Crystal	Space group	Case	Method	Remark	Result	experiment
ordered Hg₀.₅Cd₀.₅S	Ibam	-	r²SCAN+rVV10	-	frequency of the softest optical mode at the Brillouin-zone center 45 cm⁻¹; highest Γ-point phonon frequency including LO–TO splitting 371 cm⁻¹	-
V₂RuSi	F4̄3m	-	r2SCAN	-	highest magnetic moment on any atom 1.79 μB; saturation magnetic polarisation Js 0.44 T; abs(P(EF)) 89 %; FM stabilisation energy against the most favourable competing order 50 meV per magnetic atom	-
Sc₂PtAu	P4/mmm	-	r²SCAN, from the optical spectrum	-	intraband plasma energy ħω_p 6.52 eV	-
vacancy-ordered double perovskite Rb₂PdBr₆	-	-	an independent-particle absorption spectrum (r²SCAN, shifted to HSE06's gap)	by direct transitions alone, 0.61 eV above the indirect gap	optical absorption edge taken at α = 1 μm⁻¹ 1.86 eV	-
AuGa4	Im-3m	-	r2SCAN	-	solar absorptivity of a planar surface 15 %; negative of the ratio of the real to the imaginary part of the permittivity at 633 nm 1.52; optical reflectivity at a wavelength of 633 nm 83 %; visible light transmittance of a film 10 nm thick 18 %; reflectance contrast between polarisations at 633 nm 0 points; imaginary part of the interband dielectric function averaged over 800–2500 nm 44.2	-
NaAlI₄	P2₁2₁2₁	-	r²SCAN+rVV10	-	atomic volume 38.8 Å³/atom	NaAlI4 (Pnma): volume 41.29 Å³/atom (diffraction)
Li₄Mg₂ON₂	P3̄m1	gap: HSE06, wavelength: 589, thickness: 500	r²SCAN with independent particles and HSE06's gap, at 589 nm	-	real part of the complex refractive index at 589 nm 1.98; optical anisotropy Δn (589 nm) 0.011	-
LiAl2Se3I	Cm	-	r²SCAN+rVV10, under hydrostatic pressure	-	bulk modulus from hydrostatic compression 30 GPa	-